First-principles data

## yttrium aluminum nitride YAlN2 in R-3m
PBEsol results
static relative permittivity: 34

## indium scandium nitride In2Sc5N7 in I-4m2
PBEsol results
density: 4.495 g/cm3
⟨d_NN⟩: 2.104 Å
cell parameter a: 3.476 Å
lattice parameter c: 33.79 Å
⟨d_NN⟩ (Sc site, 4-fold coordination): 2.097 Å

## beta-Ge3N4, (0001) plane strained biaxially by +3%
r2SCAN results
lowest optical phonon frequency at Γ (imaginary shown as negative): 113.4 cm^-1
direction-averaged optical dielectric constant: 5.001

## Mo4S3Se3Te2 in P3m1, (0001) plane strained biaxially by +1.6%
PET-OMat-S+D3(BJ) (machine-learned potential) results
mean atomic volume: 20 Å^3/atom

## Al3P2As in I-4m2, cell parameters taken from Ga3P2As
PBEsol results
computed direct band gap: 1.693 eV

## ZnCd6STe6 in Cm, (100) plane strained biaxially by +1%
PBE results
hole conductivity effective mass (directional harmonic mean): 0.168 m₀

## tin silicide SnSi5 in P3m1, (0001) plane strained biaxially by -1%
PBE results
cell parameter a: 3.962 Å
lattice parameter c: 9.891 Å
density: 3.200 g/cm3
⟨d_NN⟩: 2.395 Å
shortest Sn–neighbor distance in the first coordination shell: 2.516 Å
d_max from Sn to its first coordination shell: 2.615 Å

## tungsten telluride WTe2, two-dimensional (2D) nanosheet, strained +0.5% along both in-plane axes
HSEsol results
remark: doubtful: the step to a band edge, which was taken from another method's bands, may not hold here
computed E_gap: 1.7 eV

## wurtzite GaP in P63mc, uniaxially strained by +2.4% along [11-20]
PBEsol results
mean atomic volume: 20 Å^3/atom
experiment: unstrained GaP (F-43m): volume 20.24 Å³/atom (diffraction)

## pyrite-type ZnSe2 in Pa-3, -2% uniaxial strain along [110]
PBEsol results
computed direct band gap: 0.736 eV

## zinc-blende GaAs in F-43m, -3% uniaxial strain along [001]
WC results
mean atomic volume: 23 Å^3/atom
experiment: unstrained GaAs (F-43m): volume 22.59 Å³/atom (diffraction)

## PtPdSi2 in P21/m, -3% biaxial strain in the (010) plane
PBE results
density of states within about 0.2 eV of the Fermi energy: 0.208 states/eV per atom

## YSeH in P-6m2, uniaxially strained by +2.4% along [11-20]
GW (G0W0 from PBE) results
computed E_gap: 2.3 eV

## intermetallic LiPdGa2 in Fm-3m
PBE results
mean atomic volume: 15 Å^3/atom
experiment: volume 13.87 Å³/atom (diffraction)

## cesium scandium chloride Cs3ScCl6 in Fm-3m
SCAN results
remark: doubtful
CBM effective mass: 2.09 m₀

## HfSiO4 in I41/amd, +4.5% shear strain between [110] and [001]
HSE06@PBE results
computed direct band gap: 7.843 eV

## HfZrO4 in Cmmm
PBEsol results
ΔE_f: -3.6 eV/atom

## intermetallic Ce3Sn in Pm-3m
PET-OMat-S (machine-learned potential) results
mean atomic volume: 28 Å^3/atom
experiment: volume 29.90 Å³/atom (diffraction)

## intermetallic Fe5Co3 in Im-3m
CHGNet 0.3.0 (machine-learned potential) results
mean atomic volume: 11 Å^3/atom

## ZrNbSiGe in Pmm2
PBE results
mean atomic volume: 18 Å^3/atom

## ScSb3SeTe5 in Pm
PBE+D3(BJ) results
ΔE_f: -0.4 eV/atom

## PtAu in Pm
PBE results
density of states within about 0.2 eV of the Fermi energy: 0.792 states/eV per atom

## calcium vanadium silicide CaVSi in P4/nmm, cell parameters taken from CaMnSi
PBE results
density of states within about 0.2 eV of the Fermi energy: 0.721 states/eV per atom

## BiAgSeTe in R3m
rSCAN results
remark: doubtful: the k-points may have missed a band edge, or a crossing of bands
CBM effective mass: 0.34 m₀